DFT results

Ga2Al2BP5 [Cm] by LDA → average volume per atom 18.1 Å³/atom
MnCo3 [P-6m2] by PBEsol (remark: doubtful) → average volume per atom 10.2 Å³/atom
Ta4Pt4SiGe3 [Cm] by MACE-MPA-0 (machine-learned potential) → average volume per atom 16.5 Å³/atom
SrAs2SeS3 [P1] by PBEsol → average volume per atom 26.4 Å³/atom
MgHg2ZnTe4 [Cm] by r2SCAN → average volume per atom 33.3 Å³/atom
BaCuS2 [P4/mmm] by PBEsol → average volume per atom 23.2 Å³/atom
Zr3Hf2TiGe2P [Amm2] by PBEsol → average volume per atom 18.2 Å³/atom
La2Ni2O5 [P42/m] by r2SCAN → average volume per atom 13.1 Å³/atom
La4H3F9 [Cm] by HSE06 → average volume per atom 13.6 Å³/atom
ZrNi4P2 [P42/mnm] by r2SCAN → average volume per atom 12.0 Å³/atom
Co2WSiGe [Cmcm] by LDA → average volume per atom 12.4 Å³/atom
SrTl [Pm-3m] by PBEsol → average volume per atom 32.5 Å³/atom; vs measured: volume = 32.92 Å³/atom (diffraction)
Mg2PbMnO6 [R3] by PET-OMat-S+D3(BJ) (machine-learned potential) → average volume per atom 11.0 Å³/atom
t-Na3SbS4 by r2SCAN → average volume per atom 23.3 Å³/atom; vs measured: volume = 23.39 Å³/atom (diffraction)
InAl5Se5S [Cm] by PET-OMAD-S+D3(BJ) (machine-learned potential) → average volume per atom 23.4 Å³/atom
YSc2PtGa3Ge2 [Amm2] by PBEsol → average volume per atom 17.9 Å³/atom
Fe6SiGe [P4/mmm] by PBEsol → average volume per atom 10.9 Å³/atom
PbSnO3 [I4/mcm] by rSCAN → average volume per atom 13.3 Å³/atom; vs measured: PbSnO3 (Fd-3m): volume = 15.39 Å³/atom (diffraction)
K2CdO2 [Pbcn] by PBEsol → average volume per atom 18.8 Å³/atom; vs measured: volume = 19.20 Å³/atom (diffraction)
Ta4NbSe4 [I4/m] by r2SCAN → average volume per atom 18.6 Å³/atom
ScPtGa [Pnma] by PET-MAD-S 1.6 (machine-learned potential) → average volume per atom 17.3 Å³/atom
MgZnCd2O4 [Pmmm] by PBEsol → average volume per atom 11.6 Å³/atom
Y4Ag4TeSe7 [P3m1] by PBEsol → average volume per atom 23.5 Å³/atom
Ta8Sn [I4/mmm] by PET-MAD-S 1.6 (machine-learned potential) → average volume per atom 18.4 Å³/atom
Li2CaAg2As2 [R-3m] by PBEsol → average volume per atom 18.1 Å³/atom
TaV2WTe8 [Imm2] by r2SCAN+rVV10 → average volume per atom 26.3 Å³/atom
Zr3TiO8 [Pm] by r2SCAN → average volume per atom 13.7 Å³/atom
PdHg [P213] by PBEsol → average volume per atom 17.5 Å³/atom; vs measured: PdHg (P4/mmm): volume = 16.91 Å³/atom (diffraction)
Ti3AlN [Cmcm] by BEEF-vdW → average volume per atom 14.0 Å³/atom
PbGe4S2Te3 [Cm] by r2SCAN → average volume per atom 26.6 Å³/atom
CrSb3Se8 [R-3m] by rev-vdW-DF2 → average volume per atom 25.4 Å³/atom
Ir4Al2InSn3 [Pm] by r2SCAN → average volume per atom 18.1 Å³/atom